Simulation summary

crystal & space group & case & theory & remark & result & observed \\
\hline
Co$_2$AlSi$_2$ & P$\bar{3}$m1 & +2% (0001) biaxial strain & MS-PBEl & - & density of states within about 0.2 eV of the Fermi level 0.322 states/eV per atom; energy relative to the unstrained cell 10.42 meV/atom; mean in-plane stress, positive in tension 6.767 GPa & - \\
Ca$_3$Ag$_2$Ga & Cmmm & - & BEEF-vdW & - & density of states within about 0.2 eV of the Fermi level 0.577 states/eV per atom & - \\
MgNi$_3$S$_4$ & P$\bar{4}$3m & [001]–[110] shear strain: +4.5% & vdW-DF3-opt2 & - & density of states within about 0.2 eV of the Fermi level 0.859 states/eV per atom; energy relative to the unstrained cell 2.522 meV/atom; shear stress 1.050 GPa & - \\
FeGaSn & F$\bar{4}$3m & - & r2SCAN & not the ground state; doubtful & density of states within about 0.2 eV of the Fermi level 0.944 states/eV per atom; mean Fermi velocity 3.998 10⁵ m/s & - \\
B2 PdCu & Pm$\bar{3}$m & 16 GPa & HSE06 & - & density of states within about 0.2 eV of the Fermi level 0.227 states/eV per atom; mean Fermi velocity 8.518 10⁵ m/s & - \\
Sr$_2$IrCd & Cm & - & PBEsol & - & density of states within about 0.2 eV of the Fermi level 0.704 states/eV per atom; mean Fermi velocity 3.962 10⁵ m/s; shear modulus (Hill average) 7.90 GPa; Young's modulus (Hill average) 21.40 GPa; Poisson's ratio (Hill average) 0.355; longitudinal speed of sound in a polycrystal 2.455 km/s & - \\
CuGaSn & F-43m & - & HSE06 & - & density of states within about 0.2 eV of the Fermi level 0.301 states/eV per atom; mean Fermi velocity 13.50 10⁵ m/s & - \\
TaVSn2 & I4mm & at 3 GPa & r2SCAN+rVV10+SOC & - & density of states within about 0.2 eV of the Fermi level 0.773 states/eV per atom; mean Fermi velocity 3.152 10⁵ m/s & - \\
WPd2Ag & P4/mmm & +1.5% biaxial strain in the (001) plane, other dimensions held & HSE06 & - & density of states within about 0.2 eV of the Fermi level 0.361 states/eV per atom; mean Fermi velocity 6.881 10⁵ m/s; energy relative to the unstrained cell 9.341 meV/atom; mean in-plane stress, positive in tension 6.186 GPa & - \\
SnC$_6$Si & P3m1 & - & GFN1-xTB (tight binding) & - & density of states within about 0.2 eV of the Fermi level 0.224 states/eV per atom; elastic constant C11 494.3 GPa; elastic constant C12 97.99 GPa; elastic constant C13 198.3 GPa; elastic constant C33 556.0 GPa; elastic constant C44 -61.32 GPa & - \\
YPd & Cmcm & - & OFR2 & - & density of states within about 0.2 eV of the Fermi level 0.676 states/eV per atom; mean Fermi velocity 4.740 10⁵ m/s & - \\
Au$_2$In$_2$BiSb & R3m & - & HSE06 & - & density of states within about 0.2 eV of the Fermi level 0.345 states/eV per atom & - \\
TiW$_6$Ga & Amm2 & - & LDA & doubtful: the average over energy may be far from the value at the Fermi level itself, and can even change the other way & density of states within about 0.2 eV of the Fermi level 0.754 states/eV per atom & - \\
YNiP & P6$_3$/mmc & - & WC & - & density of states within about 0.2 eV of the Fermi level 0.514 states/eV per atom & - \\
Fe3Ge & Pm-3m & -1.6% biaxial strain in the (001) plane & LDA & - & density of states within about 0.2 eV of the Fermi level 0.946 states/eV per atom; mean Fermi velocity 2.043 10⁵ m/s; spin polarisation near the Fermi level -66.58 %; largest spin moment on one atom 2.141 μB & unstrained Fe3Ge (Pm-3m): ordered moment = 2.2 μB (for Fe, by magnetisation measurements) \\
Hg2GeSiBi4 & I-4 & - & AM05 & - & density of states within about 0.2 eV of the Fermi level 0.179 states/eV per atom & - \\